{"formula": "Y2Ni3TiGe4", "sg": "C222", "case": "substitutional Ga on the Ge site (Ga_Ge) (site 1 of 3), 1 in 12", "xc": "PBEsol", "N(E) within ~0.4 eV of E_F [states/eV per atom]": 0.519}
{"formula": "OsRuFe2P4", "sg": "Pm", "xc": "MS-B86bl", "magnetic moment per atom [μ_B/atom]": 0.0}
{"formula": "Nb13Rh3", "sg": "Amm2", "case": "neutral Nb vacancy (V_Nb) (site 5 of 7), 32-atom cell, Nb-rich", "xc": "r2SCAN+D3(BJ)-ATM", "remark": "doubtful: it includes the strain energy of another functional's geometry", "formation energy E_f [eV]": 3.4}
{"formula": "CoPtNi2", "sg": "I-4m2", "xc": "PBEsol+SOC", "N(E) within ~0.2 eV of E_F [states/eV per atom]": 1.318, "largest single-site spin moment (m_max) [μB]": 1.775, "maximum absolute site-resolved orbital moment m_orb [μB]": 0.084}
{"formula": "LiLa2FeO6", "sg": "R-3", "case": "substitutional Y on the La site (Y_La), 1 in 8", "xc": "r2SCAN", "remark": "not the ground state", "substitutional energy [eV]": 0.4}
{"formula": "MnPt5P", "sg": "P4/mmm", "xc": "PBEsol", "N(E) within ~0.4 eV of E_F [states/eV per atom]": 0.447, "spin polarization ratio near the Fermi energy [%]": 35.60, "largest single-site spin moment (m_max) [μB]": 3.941, "measured": "ordered moment = 3.051 μB (for Mn, 9 K, powder neutron diffraction)"}
{"formula": "Mn2VS4", "sg": "C2/m", "xc": "PBEsol", "atomic volume [Å³ per atom]": 14}
{"formula": "Y3RhIn2Al3", "sg": "P-62m", "case": "(10-10) surface, 18.5 Å film", "xc": "HSE06", "WF [eV]": 3.5}